TiSiO4 (Cmmm), B substituting for Si, 1 in 4; PBEsol (remark: doubtful); substitution energy E_sub: 4.25 eV
Ac₃In (P6₃/mmc), Ba_Ac center, 1 in 18; r²SCAN; cell parameter a: 7.746 Å; c-axis lattice parameter: 5.968 Å; mean distance between the dopant and its 12 nearest neighbours: 3.846 Å; ΔV/V (per-atom volumes): 0.453 %
β-CdH₂O₂, Vac_Cd⁰ center, 30-atom cell, from the pure elements; SevenNet-0 (machine-learned potential) (remark: doubtful: it includes the strain energy of another functional's geometry); formation energy E_f: 4.74 eV
CsKTeCl6 (F-43m), neutral Cs vacancy, 36-atom cell; PBE (remark: doubtful); total spin moment ms of the cell: 1 Bohr magnetons
epsilon-TiO, Zr_Ti center (6-fold site), 1 in 18; PBE; cell parameter a: 5.044 Å; c-axis lattice parameter: 2.900 Å; mean distance between the dopant and its 6 nearest neighbours: 2.180 Å; ΔV/V (per-atom volumes): 1.647 %
W₂MoVS₈ (Pmm2), Re_W center (site 1 of 2), 1 in 4; PBE+D3(BJ); DOS near EF (about ±0.4 eV): 0.244 states/eV per atom
Ti₂HfCN₂(110) slab (I4/mmm), 4.4 Å film; PBEsol; DOS near EF (about ±0.2 eV): 0.467 states/eV per atom
Cu3Sn (P63/mmc), (0001) surface, 8.6 Å film; PBE+D3; work function Φ: 4.45 eV
B2NP (R3m), (11-20) surface, 7.2 Å film; rSCAN (remark: doubtful: it includes the strain energy of another functional's geometry); surface energy σ: 0.58 J m-2
ordered W₀.₅Mo₀.₅Se₂ (C2/m), two-dimensional crystal, 1 layer; PBE+D3(BJ); ionization energy: 5.17 eV
MnP-type ZrTe (Pnma); LDA; DOS near EF (about ±0.2 eV): 0.427 states/eV per atom
Ca₂SnPCl₃ (P4/mmm), Si_P center, 1 in 4; PET-OMat-S (machine-learned potential); substitution energy E_sub: 1.63 eV
Co(110) slab (Fm-3m), 3.7 Å film; LDA; net spin moment: 1.82 μ_B/atom
ZrSnS₃Se (P3m1), S_Se⁰ center, 24-atom cell, from the pure elements; PET-OMat-S+D3(BJ) (machine-learned potential); formation energy E_f: -0.49 eV
Hf₄PtCd (C2/m); PET-MAD-S 1.6 (machine-learned potential); GH: 44.02 GPa; Hill Young's modulus EH: 117.7 GPa; polycrystalline Poisson's ratio ν (Hill average): 0.337; polycrystalline longitudinal sound velocity: 3.584 km/s; transverse sound velocity vt of the polycrystalline aggregate: 1.778 km/s; Debye temperature from elastic constants: 217.8 K
AlB2-type VB₂(11-20) slab, 9.0 Å film; r²SCAN; DOS near EF (about ±0.2 eV): 0.414 states/eV per atom
NbMoS₄ (P-6m2), Bi_Mo center, 1 in 4; MACE-MPA-0 (machine-learned potential) (remark: doubtful: it includes the strain energy of another functional's geometry); substitution energy E_sub: 5.28 eV
ordered In₀.₆₂₅Sc₀.₃₇₅N (Cmm2), Zn_In center (site 3 of 4), 10% Zn; PW91; calculated widest band gap in the vicinity of the Fermi level: 1.036 eV; calculated E_LUMO − E_HOMO: 0.000 eV
Ga₁₂Te₉SeS₂ (P31m); PET-MAD-S 1.6+D3(BJ) (machine-learned potential); bulk modulus B0: 28 GPa
ordered Hf₀.₅Zr₀.₅S₂ (C2/m), two-dimensional crystal, 1 layer; PBEsol; conduction band minimum below the vacuum level: 5.58 eV
ordered Al₀.₅Ga₁.₅O₃ (Cm); PBEsol; V/N: 10.2 Å3/atom
ordered Sb₂Se₂.₅S₀.₅ (Cm); PBEsol+D3; V/N: 25.6 Å3/atom
NaLiSb₂Se₄(010) slab (Cm), 11.5 Å film; PBEsol; ionization energy: 4.82 eV
rock-salt HfC(001) slab, 4.7 Å film; PBE+SOC; work function Φ: 2.99 eV [measured: HfC (Fm-3m): work function 3.47 eV (298 K)]
BN (P-6m2), sheet, 1 layer; r²SCAN; calculated bandgap: 5.26 eV [measured: BN (P-6m2): optical gap 5.83 eV (film, 1 layer, UV-vis absorption)]
Ba2ZrTiO6 (Amm2), neutral Ba interstitial, 30-atom cell, from the pure elements; PBEsol (remark: doubtful); formation energy E_f: 9.59 eV
1T-SnSSe, two-dimensional crystal, 1 layer; LDA (remark: doubtful: it includes the strain energy of another functional's geometry); formation energy from the elements: -0.35 eV atom⁻¹
CuO (P42/mmc), (101) surface, 10.1 Å film; PBE; DOS near EF (about ±0.2 eV): 0.580 states/eV per atom
SiGeN₂O (Cc); SevenNet-0+D3(BJ) (machine-learned potential); formation energy from the elements: -1.20 eV atom⁻¹
PtNiAl₂ (P2₁); PBEsol (remark: doubtful); DOS near EF (about ±0.2 eV): 0.222 states/eV per atom
Ti₂ZrNbSi₈ (Cm); SevenNet-l3i5 (machine-learned potential); bulk modulus B0: 152 GPa
ordered ZnSe₀.₅Te₀.₅(11-20) slab (P3m1), 6.2 Å film; PBEsol; surface energy σ: 0.31 J m-2